Simulation summary

| Formula | Space group | Case | observed | Functional | Remark | Result |
|---|---|---|---|---|---|---|
| Ga5N2Sb3 | No. 160 | - | - | AM05 | - | mean density of states in a window of roughly ±0.2 eV centred on EF 0.169 states/eV per atom |
| V4WC4N | No. 166 | using the Ti4WC4N cell parameters | - | r²SCAN | - | mean density of states in a window of roughly ±0.2 eV centred on EF 0.577 states/eV per atom |
| TiTaRe4 | No. 216 | - | - | LDA | - | mean density of states in a window of roughly ±0.2 eV centred on EF 1.279 states/eV per atom |
| SrCuSb | No. 194 | using the CaCuSb cell parameters | - | PBEsol | - | mean density of states in a window of roughly ±0.2 eV centred on EF 0.086 states/eV per atom |
| Mn2Ni3 | R-3m | - | - | MS-PBEl | doubtful | mean density of states in a window of roughly ±0.2 eV centred on EF 1.227 states/eV per atom; largest atomic spin magnetic moment 1.220 μB |
| Pd3Ni2 | No. 15 | treated as non-magnetic | - | r²SCAN | - | mean density of states in a window of roughly ±0.2 eV centred on EF 2.549 states/eV per atom; E − E(FM start) 245.9 meV per Ni atom |
| Zr4GaSi | No. 97 | at a pressure of 1.5 GPa | - | r2SCAN+SOC | - | mean density of states in a window of roughly ±0.2 eV centred on EF 0.693 states/eV per atom |
| InNi3Sn3 | No. 8 | - | - | r²SCAN | - | mean density of states in a window of roughly ±0.2 eV centred on EF 0.443 states/eV per atom |
| Mn3Sn | P63/mmc | at 6 GPa | Mn3Sn (P63/mmc) at ambient pressure: ordered moment 3 μB (for Mn, by neutron diffraction) | HSE12s | - | mean density of states in a window of roughly ±0.2 eV centred on EF 0.453 states/eV per atom; spin polarisation in the vicinity of the Fermi level -47.59 %; largest atomic spin magnetic moment 3.821 μB |
| ScIn4 | No. 11 | - | - | PBEsol | - | mean density of states in a window of roughly ±0.2 eV centred on EF 0.482 states/eV per atom |
| YCrRh6 | P4/mmm | - | - | HSE12s | - | mean density of states in a window of roughly ±0.2 eV centred on EF 0.571 states/eV per atom |
| La2TiZnAs2O2 | No. 115 | - | - | LDA | - | mean density of states in a window of roughly ±0.2 eV centred on EF 0.540 states/eV per atom |
| dichromium boride | No. 140 | at a pressure of 3 GPa | - | HSE06 | - | mean density of states in a window of roughly ±0.2 eV centred on EF 0.373 states/eV per atom |
| NbNi | No. 51 | uniaxially strained by +2.4% along [001] | - | vdW-DF-C09 | - | mean density of states in a window of roughly ±0.2 eV centred on EF 1.057 states/eV per atom; ⟨vF⟩ 3.021 10⁵ m/s |
| Hf2Co6B | No. 225 | - | - | r2SCAN-L | - | mean density of states in a window of roughly ±0.2 eV centred on EF 0.376 states/eV per atom; spin polarisation in the vicinity of the Fermi level -69.51 %; largest atomic spin magnetic moment 0.593 μB |
| IrCuZnGa | I-4m2 | +1.2% biaxial strain in the (001) plane | - | LDA | - | mean density of states in a window of roughly ±0.2 eV centred on EF 0.334 states/eV per atom; ⟨vF⟩ 7.045 10⁵ m/s |
| Cu5Zn2Al | No. 139 | - | - | HSE06 | - | mean density of states in a window of roughly ±0.2 eV centred on EF 0.220 states/eV per atom |
| L10 TiRh | - | sheared by +3% between the [100] and [001] axes | - | mBEEF | - | mean density of states in a window of roughly ±0.2 eV centred on EF 1.073 states/eV per atom; ⟨vF⟩ 3.736 10⁵ m/s; strain energy 1.871 meV/atom; τ 1.476 GPa |
| Cu2ZnPbS4 | No. 111 | - | - | PBEsol | - | mean density of states in a window of roughly ±0.2 eV centred on EF 0.253 states/eV per atom |
| Hg3WN4 | I-42m | -2% uniaxial strain along [001] | - | PBEsol | - | mean density of states in a window of roughly ±0.2 eV centred on EF 0.155 states/eV per atom; strain energy 1.186 meV/atom; uniaxial normal stress (compression negative) -1.111 GPa |
| Zr2VReGe2 | No. 115 | - | - | PBEsol | - | mean density of states in a window of roughly ±0.2 eV centred on EF 0.758 states/eV per atom |
| HfFe2 | No. 227 | - | - | r2SCAN-L | - | mean density of states in a window of roughly ±0.2 eV centred on EF 0.592 states/eV per atom; spin polarisation in the vicinity of the Fermi level 2.95 %; largest atomic spin magnetic moment 2.064 μB |
| Fe3Ir | P4/mmm | - | - | PBEsol+SOC | - | mean density of states in a window of roughly ±0.2 eV centred on EF 0.780 states/eV per atom; largest atomic spin magnetic moment 2.665 μB; largest absolute orbital contribution to an atom's magnetic moment 0.101 μB |
| CrAu3 | No. 221 | (001)-plane biaxial strain: -1% | - | r²SCAN | - | mean density of states in a window of roughly ±0.2 eV centred on EF 0.334 states/eV per atom; ⟨vF⟩ 6.690 10⁵ m/s; spin polarisation in the vicinity of the Fermi level -13.81 %; largest atomic spin magnetic moment 4.058 μB; μ_orb of the most magnetic element -0.026 μB; strain energy 1.258 meV/atom |